Computed values

YZnAsO in No. 129 by HSE06 -> calculated band gap 1.81 eV [expt.: band gap 1.9 eV (optical)]